Calculated properties

Q: What does r²SCAN+rVV10 give for CaC2-type BaO2?
A: The m_e* is 0.57 m_0.

Task: estimate the HSE06 with spin-orbit coupling where it matters, over all directions result for Ac1 Ga1 O3 in Pm-3m, No. 221.
Answer: m_e* 0.28 m_0

Q: What does HSE06 with spin-orbit coupling where it matters, over all directions give for Ga2 O7 Si2 in P21/c, No. 14?
A: The m_e* is 0.41 m_0.

Q: What does r²SCAN+rVV10 give for La2GaN3 in C2/c?
A: The m_e* is 1.35 m_0.

Task: estimate the HSE06 with spin-orbit coupling where it matters, over all directions result for wurtzite-derived ZnSiN2.
Answer: m_e* 0.36 m_0

Q: What does HSE06 with spin-orbit coupling where it matters, over all directions give for B4 O7 Sr1 in Pmn21, No. 31?
A: The m_e* is 1.36 m_0.

Task: estimate the HSE06 with spin-orbit coupling where it matters, over all directions result for fergusonite LaNbO4 in C2/c, No. 15.
Answer: m_e* 1.34 m_0

Q: What does HSE06 with spin-orbit coupling where it matters, over all directions give for Ba3 Ca2 N6 Si2 in C2/c, No. 15?
A: The m_e* is 0.58 m_0.

Q: What does r²SCAN, without spin-orbit coupling, over all directions give for ordered Mg0.75Zn0.25S in P-43m, No. 215?
A: The m_e* is 0.27 m_0.

Task: estimate the r²SCAN+rVV10 result for O3 Sr1 Zr1 in R3m, No. 160.
Answer: m_e* 0.73 m_0

Task: estimate the r²SCAN, over all directions result for Bi2 O2 Se1 in I4/mmm, No. 139.
Answer: m_e* 0.19 m_0
As measured, Bi2 O2 Se1 (I4/mmm) has an electron mass of 0.37 m_e (along c).

Task: estimate the r²SCAN+rVV10, without spin-orbit coupling, over all directions result for Al1 K1 Mo2 O8 in P-3m1, No. 164.
Answer: m_e* 6.36 m_0

Q: What does HSE06 with spin-orbit coupling where it matters, over all directions give for PrBi7Zr6O24 in P1 (remark: without spin-orbit coupling)?
A: The m_e* is 0.67 m_0.

Task: estimate the r²SCAN, without spin-orbit coupling, over all directions result for S3 Sn1 Sr1 in Pnma, No. 62.
Answer: m_e* 0.66 m_0

Q: What does r²SCAN+rVV10 give for CuAlTeS in Cc?
A: The m_e* is 0.46 m_0.

Q: What does HSE06 with spin-orbit coupling where it matters, over all directions give for BaTe2O6 in Cmcm?
A: The m_e* is 1.07 m_0.

Task: estimate the r²SCAN, over all directions result for AgBiO2 in P21/m.
Answer: m_e* 0.50 m_0

Q: What does HSE06 with spin-orbit coupling where it matters, over all directions give for Ag2 O4 Si1 Zn1 in I-4, No. 82?
A: The m_e* is 0.36 m_0.

Task: estimate the HSE06 with spin-orbit coupling where it matters, over all directions result for BaO3 in Aea2.
Answer: m_e* 1.20 m_0

Task: estimate the r2SCAN result for Na2 O4 Si1 Zn1 in Pc, No. 7.
Answer: m_e* 0.44 m_0

Q: What does r²SCAN+rVV10 give for nadorite (PbSbO2Cl)?
A: The m_e* is 0.33 m_0.

Task: estimate the r²SCAN+rVV10 result for ZnHfF6 in R-3.
Answer: m_e* 0.58 m_0

Task: estimate the HSE06 with spin-orbit coupling where it matters, over all directions result for Mg3 N4 W1 in Pmn21, No. 31.
Answer: m_e* 1.76 m_0

Q: What does HSE06 with spin-orbit coupling where it matters, over all directions give for Ba1 O4 Y2 in Pnma, No. 62?
A: The m_e* is 0.64 m_0.